Simulation summary

| Formula | Space group | Theory | Remark | Result | expt. |
|---|---|---|---|---|---|
| TiGeO3 | I4/m | r2SCAN+U+rVV10 shifted to the HSE06 gap | - | calculated absorption onset energy minus bandgap 1.01 eV; absorption threshold for vertical transitions at α = 10 μm⁻¹ 3.99 eV; α at 589 nm (direct transitions only) 0.00 per μm; ideal solar conversion efficiency of a 0.5 micron thick PV cell without phonon-assisted absorption 4.8 % | - |
| vanadium manganese silicide (V5Mn6Si) | Cmmm, no. 65 | r²SCAN | - | elastic constant C11 228 GPa; elastic constant C12 20.8 GPa; elastic constant C13 61.2 GPa; elastic constant C22 228 GPa; elastic constant C23 65.7 GPa; elastic constant C33 175 GPa | - |
| osmium beryllium silicide (OsBe4Si) | F-43m, no. 216 | r²SCAN | - | N_5d(EF) of Os in states/(eV·Os atom) 0.012; N_3p(EF) of Si in states/(eV·Si atom) 0.001 | - |
| La-Pt-Cu-Ga compound LaPtCuGa5 | Imm2, no. 44 | r²SCAN | - | Re εr at 633 nm wavelength -3.5; optical dielectric constant (imaginary part, 633 nm) 28 | - |
| zirconium rhodium aluminum silicide (Zr3RhAl3Si2) | P-62m, no. 189 | r²SCAN | metallic, and in good metals electrons carry most of the heat | bulk/shear modulus ratio 2.01; speed of sound (longitudinal) 6.57 km s⁻¹; transverse speed of sound 3.59 km s⁻¹; mean sound velocity vm 4.01 km s⁻¹; Debye temperature θD 466 K; κ_min 1.2 W/(m·K) | - |
| Pr3Si2O7Cl3 | P21 | r2SCAN shifted to the HSE06 gap | - | refractive index in the long-wavelength limit 1.86; ion-clamped dielectric constant 3.47; n at 589 nm 1.89; double refraction at long wavelengths 0.023; refractive-index anisotropy at 589 nm 0.025; Vd 46 | - |
| copper vanadium sulfide (CuVS2) | R3m, no. 160 | r²SCAN | - | electric field gradient Vzz at Cu -5.63 ×10²¹ V/m²; electric field gradient asymmetry η at the copper nucleus 0.04; absolute value of the nuclear quadrupole coupling constant of copper 29.9 MHz; Cu NQR frequency ν_NQR (highest line) 15.0 MHz; electric field gradient Vzz at V 3.00 ×10²¹ V/m²; electric field gradient asymmetry η at the vanadium nucleus 0.54 | - |
| Ir-Cu-Al compound IrCuAl2 | Cmme, no. 67 | r²SCAN | - | unscreened Drude plasma energy 1.95 eV; lowest principal unscreened plasma frequency 1.76 eV; energy of the lowest plasmon mode 20.18 eV; interband transition threshold 0.64 eV; percentage of solar radiation absorbed by an opaque slab 50 %; visible light transmittance of a 10 nm film 18 % | - |
| Ba-Ag-In compound BaAg5In | I-4m2, no. 119 | r²SCAN | metallic, and in good metals electrons carry most of the heat | bulk/shear modulus ratio 3.24; speed of sound (longitudinal) 3.26 km s⁻¹; transverse speed of sound 1.53 km s⁻¹; mean sound velocity vm 1.72 km s⁻¹; Debye temperature θD 183 K; κ_min 0.45 W/(m·K) | - |
| tantalum germanide (Ta2Ge) | I4/mcm, no. 140 | r²SCAN | - | average Bader volume of Ta 16.6 Å^3; average Bader volume of Ge 17.1 Å^3 | - |
| lithium strontium tungsten fluoride (LiSrWF8) | I-4, no. 82 | r2SCAN+U | - | elastic constant C16 -14.1 GPa | - |
| 2H-NbS2 | P63/mmc, no. 194 | r2SCAN+rVV10 | - | calculated band gap 0.0 eV | band gap 0 eV (a metal, no gap) |